DFT results

PBE predicts that HYO2 in Pmn21 has a volume of 12 Å³/atom.
MACE-MPA-0 (machine-learned potential) gives CuO in P42/mmc a volume of 11 Å³/atom. As measured, CuO (C2/c) has a volume of 10.11 Å³/atom (diffraction).
vdW-DF-cx gives Be5Hf in P6/mmm a volume of 10 Å³/atom.
SevenNet-l3i5 (machine-learned potential) predicts that Pb2ZrNbO6 in P4/mmm has a volume of 14 Å³/atom.